optB88-vdW gives Re2P (space group Pnma) an enthalpy of formation of -0.23 eV per atom.

optB86b-vdW gives dolerophanite (copper(II) oxysulfate) a calculated direct band gap of 0.34 eV.

B3LYP gives xenotime terbium orthophosphate (remark: without LO-TO splitting) a highest-frequency Γ mode without LO–TO splitting of 1043 cm⁻¹. In the lab, it shows a highest zone-centre phonon of 1049 cm⁻¹ (zircon, single crystal, 298 K, highest Raman-active mode, B1g internal; 11 of 12 expected Raman modes observed, polarized Raman).

G0W0 from r2SCAN gives calcium zinc oxysulfide (space group P63mc) (geometry: r2SCAN) a calculated direct band gap of 4.60 eV. Experiment gives it a band gap of 3.7 eV (hexagonal).

B3LYP gives PbCsI2Br (space group Pnma) a cell volume per atom of 49.3 Å^3/atom. Experimentally, PbCsI2Br (P21/m) has a volume of 48.16 Å³/atom (295 K, diffraction).

r2SCAN0 gives Cd2SrSb2 (space group P-3m1) a lattice parameter along the a axis of 4.731 Å and a c-axis lattice parameter of 7.868 Å. Measurements on Cd2SrSb2 (P-3m1) find a = 4.709, c = 7.822 Å (diffraction).

revPBE gives 2H-gallium monosulfide (remark: it relaxed far from the starting structure) a static k value of 6.4. As measured, it has a static permittivity of 8.63 (average over crystal directions).

PBE predicts that 1T-zirconium(IV) sulfide (space group P-3m1) has a c-axis lattice parameter of 6.767 Å. Experimentally, it has a = 3.69, c = 5.86 Å (CdI2 type (C6)).

SCAN gives V4Ag11KO16 (space group Pbca) a lattice parameter along the a axis of 10.388 Å, a unit cell dimension b of 16.554 Å and a c-axis lattice parameter of 10.581 Å.

HSE06 predicts that α-Na2B4O7 (space group P-1) has a cell volume per atom of 11.5 Å^3/atom. As measured, it has a volume of 10.13 Å³/atom (diffraction).

r2SCANh predicts that Rh3Hf (space group Pm-3m) has a magnetization M of 0.00 μB/atom.

r2SCAN gives BeTe (space group F-43m) (on the r2SCAN+D4 structure) (remark: of the electrons alone, at long wavelengths) a refractive index of 2.63 and a linear birefringence of 0.000. When BeTe (F-43m) is measured, the refractive index is 2.65 (at 589 nm).

PBE+D3 gives B2 thallous bromide (remark: D3 may have made this false) a lattice parameter along the a axis of 4.086 Å. When it is measured, a = 3.97 Å (cubic).

G0W0 from PBE predicts that dodecacalcium hepta-aluminate (space group I-4) (geometry: r2SCAN) has a calculated band-gap energy of 3.88 eV. As measured, Ca12Al14O33 (I-43d) has a band gap of 7.0 eV (stoichiometric insulating C12A7, approximate).

r2SCAN-L gives tetragonal CsAuBr3 perovskite (space group I4/mmm) an enthalpy of formation of -1.01 eV per atom.

PBE+D3 gives SnMn3 (space group P63/mmc) an elastic constant C33 of 257 GPa, an elastic constant C44 of 38.4 GPa and an elastic constant C66 of 73.3 GPa. When SnMn3 (P63/mmc) is measured, the C33 is 165.3 GPa (hexagonal kagome, antiferromagnetic, single crystal, 300 K, resonant ultrasound spectroscopy), the C44 is 52 GPa (hexagonal kagome, antiferromagnetic, single crystal, 300 K, resonant ultrasound spectroscopy) and the C66 is 50.8 GPa (hexagonal kagome, antiferromagnetic, single crystal, 300 K, resonant ultrasound spectroscopy).

PBE gives BaMgF4 (space group Cmc21) a lattice parameter along the a axis of 4.145 Å, a unit cell dimension b of 14.913 Å and a c-axis lattice parameter of 5.915 Å. Experimentally, it has a = 4.119, b = 14.476, c = 5.813 Å (100 K, diffraction, on the paper's own axes).

r2SCAN-L gives Mg2GeSe4 (space group Pnma) a lattice parameter along the a axis of 13.464 Å, a unit cell dimension b of 7.822 Å and a c-axis lattice parameter of 6.331 Å.

HSE06 gives pyrope (Al2Mg3Si3O12) (geometry: r2SCAN) a calculated band-gap energy of 7.06 eV. In experiments on Al2Mg3Si3O12 (Ia-3d), the band gap is 8.7 eV (pyrope, 300 K, normal-incidence specular reflectance).

LDA gives Heusler AlHfNi2 (space group Fm-3m) a lattice parameter along the a axis of 5.962 Å. As measured, it has a = 6.08 Å.

MS2 predicts that Bi2Pb3S6 (space group Cmcm) has an elastic constant C33 of 93.0 GPa, an elastic constant C44 of 0.7 GPa and an elastic constant C66 of 38.7 GPa.

optB86b-vdW gives Na2SiO3 (space group Cmc21) an enthalpy of formation of -2.47 eV per atom. When Na2SiO3 (Cmc21) is measured, the formation enthalpy is -360 kcal/mol (298 K).

LAK gives BaKB5O9 (space group P21/c) a calculated direct band gap of 5.32 eV.

SCAN gives FeB-type PtY (space group Pnma) a cell volume per atom of 21.8 Å^3/atom.

BEEF-vdW gives fcc yttrium(II) hydride a lattice parameter along the a axis of 5.216 Å. Experiment gives YH2 (Fm-3m) a = 5.205 Å.

PBE0 gives CCoTS (space group I-42m) a lattice parameter along the a axis of 5.415 Å and a c-axis lattice parameter of 10.875 Å. In the lab, it shows a = 5.399 Å (tetragonal).

r2SCANh predicts that α-moly disilicide (space group I4/mmm) has an isotropic shear modulus of 206 GPa, an isotropic modulus of elasticity E of 475 GPa, an isotropic Poisson's ratio of 0.154, an elastic constant C11 of 441 GPa, an elastic constant C12 of 118 GPa and an elastic constant C13 of 96.0 GPa. Experimentally, it has a shear modulus of 162.9 GPa (tetragonal, 298 K, sample density 5.966 g/cm3, about 95% dense), a Young's modulus of 420 GPa, a Poisson's ratio of 0.167 (tetragonal, sample density 6.041 g/cm3, about 97% dense), a C11 of 417 GPa, a C12 of 104.2 GPa and a C13 of 87.5 GPa (C11b, single crystal, 0 K values).

SCAN predicts that tetragonal spinel zinc manganese oxide (remark: in its own antiferromagnetic order) has a magnetization M of 0.00 μB/atom.

r2SCAN0 predicts that wolframite-type nickel(II) tungstate has a cell volume per atom of 10.5 Å^3/atom. In the lab, it shows a volume of 10.65 Å³/atom (diffraction).

revPBE+D3 gives monoclinic sodium metathioantimonite (space group C2/c) a cell volume per atom of 22.2 Å^3/atom. As measured, NaSbS2 (P-1) has a volume of 23.95 Å³/atom (diffraction).

RPBE gives monticellite (CaMgSiO4) (space group Pnma) a calculated direct band gap of 4.69 eV.

vdW-DF2 gives cubic SrF2 (space group Fm-3m) an ωTO(Γ) of 210 cm⁻¹. Experimentally, it has a zone-centre TO phonon of 223 cm⁻¹ (fluorite, 298 K).